Computed values

| Crystal | Symmetry | Case | Functional | Result | expt. |
|---|---|---|---|---|---|
| monoclinic PS3F | Pc, monoclinic | under biaxial strain of +2.4% in the (100) plane | r2SCAN meta-GGA | theoretical direct band gap 2.602 eV | - |
| tetragonal AuIn3Sb2Te2 | P-4m2, tetragonal | - | B3LYP | theoretical direct band gap 0.484 eV | - |
| rhombohedral HgMg4Se2Te3 | R3m, rhombohedral | uniaxial strain ε = -1.6% along [11-20] | r2SCAN meta-GGA | theoretical direct band gap 1.149 eV | - |
| cubic Ba4Ga6O12S | I-43m, cubic | - | DFT-LDA | theoretical direct band gap 2.116 eV | - |
| RbIBr6 | P-1 | - | DFT (PBEsol) | theoretical direct band gap 1.792 eV | - |
| MgC2 | P42/mnm | +1.6% biaxial strain in the (001) plane | HSE06 hybrid DFT | theoretical direct band gap 4.074 eV; median energy of optical transitions 8.355 eV; ΔE vs. the undeformed cell 4.301 meV atom⁻¹; mean in-plane normal stress in the tension-positive convention 3.337 GPa | - |
| Li2BaNb2O7 | I4/mmm | - | HSE06 hybrid DFT | theoretical direct band gap 3.374 eV | - |
| monoclinic BeZnSe2 | Cm, monoclinic | uniaxial strain ε = +1.6% along [010] | DFT (PBEsol) | theoretical direct band gap 2.395 eV | - |
| monoclinic C10H8N2S2 | P2_1/c, monoclinic | pressurized to 2 GPa | GW (G0W0 from r²SCAN) | theoretical direct band gap 4.688 eV | - |
| monoclinic LaTaO4 | - | - | HSE06 hybrid DFT | theoretical direct band gap 5.090 eV | - |
| orthorhombic SO2 | Aea2, orthorhombic | pressurized to 0.5 GPa | PBEsol+D3 | theoretical direct band gap 2.625 eV | - |
| monoclinic RbKOsO2F4 | Cm, monoclinic | pressurized to 4 GPa | HSE06 hybrid DFT | theoretical direct band gap 3.205 eV | - |
| tetragonal Rb2I3BrF2 | I4mm, tetragonal | at the lattice parameters of Cs2I3BrF2 | HSE06 hybrid DFT | theoretical direct band gap 2.365 eV | - |
| BaSrLaTaO6 | Cm | -3% uniaxial strain along [001] | r2SCAN meta-GGA | theoretical direct band gap 4.394 eV | - |
| rhombohedral In4Al3As4P3 | R3m, rhombohedral | pressurized to 1.5 GPa | HSE06 hybrid DFT | theoretical direct band gap 1.359 eV | - |
| 2H-CuGaO2 | - | uniaxial strain ε = +1% along [0001] | LDA (VWN) | theoretical direct band gap 1.591 eV | unstrained CuGaO2 (Pna21): band gap 1.47 eV (powder, diffuse reflectance absorption edge) |